With GGA-PBE, we obtain for rhombohedral ordered PbS0.5Se0.5 (space group No. 166) a calculated minimum direct band gap of 0.466 eV. When PbS0.5Se0.5 (alloy, Fm-3m) is measured, the band gap is 0.33 eV (300 K).

Calculations on CaF2 (space group P42/mnm) (+3.6% biaxial strain in the (001) plane) with DFT-LDA yield a calculated minimum direct band gap of 6.714 eV. Measurements on unstrained CaF2 (fluorite, Fm-3m) find a smallest direct gap of 11.7 eV (single crystal, Γ15-Γ1 interband transition, above exciton peak, reflection spectra).

With HSEsol, we obtain for orthorhombic MgHgH3F (space group No. 38) a calculated minimum direct band gap of 1.465 eV.

Calculations on Mg3ZnO4 (space group Pm-3m) (+1% biaxial strain in the (001) plane) with DFT-LDA yield a calculated minimum direct band gap of 2.975 eV.

Calculations on Bi2O3 (space group Fdd2) with revPBE+D3(BJ) yield a calculated minimum direct band gap of 2.075 eV. As measured, Bi2O3 (β, tetragonal, P-421c) has a band gap of 2.58 eV.

Calculations on BiSbSeTe2 (space group R3m) (+3.6% biaxial strain in the (0001) plane) with PBE0@PBE (remark: doubtful: the step to a band edge, which was taken from another method's bands, may not hold here) yield a calculated minimum direct band gap of 0.281 eV.

Calculations on monoclinic SnPtS2Se2 (space group No. 6) with HSE yield a calculated minimum direct band gap of 1.037 eV.

With TPSS, we obtain for orthorhombic Al2GaP2As (space group No. 44) a calculated minimum direct band gap of 1.588 eV.

Calculations on cubic NaLaZr2O6 (space group No. 225) with GGA-PBEsol yield a calculated minimum direct band gap of 2.522 eV.

With GW (G₀W₀@PBE), we obtain for 3R delafossite YCuO2 (under uniaxial strain of +1% in the [0001] direction) a calculated minimum direct band gap of 3.755 eV.

Calculations on tetragonal Ba2ZrTiO6 (space group No. 123) ((001) in-plane biaxial strain of +3%) with GGA-PBE yield a calculated minimum direct band gap of 1.960 eV.

Calculations on CdZn2HgSe2Te2 (space group Cmm2) (+6.75% shear strain between [010] and [100]) with GGA-PBEsol (remark: doubtful: the gap is so narrow that the bands may be crossed or inverted) yield a calculated minimum direct band gap of 0.059 eV.

Calculations on hexagonal CdSe ((0001) in-plane biaxial strain of +1.6%) with HSE06@PBE yield a calculated minimum direct band gap of 1.389 eV. In the lab, unstrained CdSe (P63mc) shows a band gap of 1.74 eV (300 K).

Calculations on LaYScAlO6 (space group I-4) (on the lattice of LaBiScAlO6) with GGA-PBEsol yield a calculated minimum direct band gap of 3.434 eV.

Calculations on trigonal Al3As2Sb (space group No. 156) with GGA-PBE yield a calculated minimum direct band gap of 0.719 eV.

Calculations on monoclinic Na3LiAl4O8 (space group No. 5) (in the LiCu3Al4O8 lattice) with r²SCAN yield a calculated minimum direct band gap of 4.860 eV.

With GGA-PBEsol, we obtain for orthorhombic ordered Hf0.75Zr0.25O2 (space group No. 38) (under uniaxial strain of -2% in the [001] direction) a calculated minimum direct band gap of 4.261 eV.

Calculations on cubic LiLu4AlSe8 (space group No. 216) ((110) in-plane biaxial strain of +1.2%) with HSE06@PBE yield a calculated minimum direct band gap of 1.398 eV.

Calculations on orthorhombic Mg2Pb2SeTe3 (space group No. 42) (in the Mg2Cd2SeTe3 lattice) with r²SCAN (remark: doubtful: the gap is so narrow that the bands may be crossed or inverted) yield a calculated minimum direct band gap of 0.582 eV.

With r²SCAN, we obtain for trigonal AlSc2Ga3N6 (space group No. 156) (under uniaxial strain of +2% in the [0001] direction) a calculated minimum direct band gap of 2.140 eV.

Calculations on tetragonal ordered Hf0.5Zr0.5O2 (space group No. 115) with HSEsol yield a calculated minimum direct band gap of 5.923 eV.

Calculations on tetragonal Pb3ZrTi2O9 (space group No. 99) (under uniaxial strain of +0.5% in the [001] direction) with PW91 yield a calculated minimum direct band gap of 1.934 eV.

With PBE0@PBE, we obtain for monoclinic Rb2GeSe3 (space group No. 12) (under uniaxial strain of -1.6% in the [001] direction) a calculated minimum direct band gap of 3.242 eV.

With GGA-PBE, we obtain for rhombohedral ordered Ga0.4Al0.6As (space group No. 160) ((10-10) in-plane biaxial strain of -1.5%) a calculated minimum direct band gap of 0.920 eV.

Calculations on Cd6SSe2Te3 (space group Cm) (-1.5% biaxial strain in the (001) plane) with GGA-PBE yield a calculated minimum direct band gap of 0.239 eV.

With mBJ, we obtain for H2ZnSO5 (space group P-1) (-3.6% biaxial strain in the (100) plane, other dimensions held) a calculated minimum direct band gap of 7.436 eV.

With HSE, we obtain for tetragonal Pb2OS (space group No. 115) a calculated minimum direct band gap of 1.135 eV.

With AM05, we obtain for TiO2 (space group P3221) a calculated minimum direct band gap of 3.524 eV. Experiment gives TiO2 (anatase, I41/amd) a smallest direct gap of 3.5 eV.

With B3LYP, we obtain for monoclinic ordered SnS0.6Se1.4 (space group No. 8) a calculated minimum direct band gap of 1.718 eV.

Calculations on Ba2CaMoO6 (space group Fm-3m) (+3% biaxial strain in the (001) plane) with SCAN yield a calculated minimum direct band gap of 2.480 eV.

With HSE06@PBE, we obtain for monoclinic ordered MoS1.5Se0.5 (space group No. 11) (+2.4% biaxial (001) strain at constant perpendicular cell length) a calculated minimum direct band gap of 1.756 eV.

Calculations on alpha-LiAlO2 ((0001) in-plane biaxial strain of -1%) with GLLB-SC yield a calculated minimum direct band gap of 10.50 eV.